Simulation summary

r2SCAN+rVV10 gives Hf2TiMoSi4 [Pm] a DOS within ~0.2 eV of EF of 0.462 states/eV per atom.
RPBE predicts that orthorhombic PbTe (lead telluride) [Cmcm, orthorhombic] (remark: doubtful: it includes the strain energy of another functional's geometry) has an energy relative to the rock-salt phase of 37.96 meV atom⁻¹.
GFN1-xTB (tight binding) gives tetragonal ZrSi5N8 [I-4, tetragonal] (+1.5% (001) biaxial strain) a V/N of 11.1 Å³ per atom.
DFT (PBEsol) gives monoclinic GeSiN2O [Cm, monoclinic] (-1.5% (100) biaxial strain) a CBM effective mass of 0.42 m₀.
PBE+D3 gives chalcopyrite silver thiogallate (+3% (001) biaxial strain) a V/N of 21.5 Å³ per atom. In experiments on unstrained AgGaS2 (I-42d), the volume is 21.15 Å³/atom (diffraction).
DFT (PBE) gives orthorhombic Zr2PbBaO6 [Amm2, orthorhombic] (at a pressure of 3 GPa) a theoretical Eg of 3.49 eV.
r2SCAN meta-GGA gives monoclinic NiTiHf2Si4 [Pm, monoclinic] a shortest Ni–neighbor distance in the first coordination shell of 2.241 Å and a longest Ni bond length in the first coordination shell of 2.283 Å.
r2SCAN meta-GGA gives orthorhombic HgZn2MgSe4 [Pmm2, orthorhombic] (remark: without LO-TO splitting) an ω_max(Γ) of 309 cm^-1.
DFT (PBEsol) predicts that tetragonal ScLaCoO4 [I4mm, tetragonal] has a V/N of 11.4 Å³ per atom.
PET-OMat-S (machine-learned potential) gives rhombohedral NiRu [R-3m, rhombohedral] (+0.8% (0001) biaxial strain) an energy difference ΔE with respect to the unstrained lattice of 2.491 meV atom⁻¹ and an average in-plane stress (σxx + σyy)/2 (tensile > 0) of 3.938 GPa.
DFT (PBEsol) gives trigonal LaYO3 (lanthanum yttrium oxide) [P3m1, trigonal] (at a pressure of 10 GPa) a unit-cell edge length a of 3.732 Å, a unit cell dimension c of 5.665 Å, a theoretical density of 6.704 g/cc and a mean nearest-neighbour distance of 2.270 Å.
DFT (PBEsol) gives β-silicon nitride [P6_3/m, hexagonal] (+0.75% (11-20) biaxial strain) a unit-cell edge length a of 7.659 Å, a unit cell dimension c of 2.933 Å, a theoretical density of 3.147 g/cc, a mean nearest-neighbour distance of 1.740 Å, a shortest Si–neighbor distance in the first coordination shell of 1.736 Å and a longest Si bond length in the first coordination shell of 1.750 Å. Measurements on unstrained Si3N4 (β, P63/m) find a = 7.606, c = 2.909 Å and a density of 3.193 g/cm³ (powder, X-ray density, X-ray diffraction).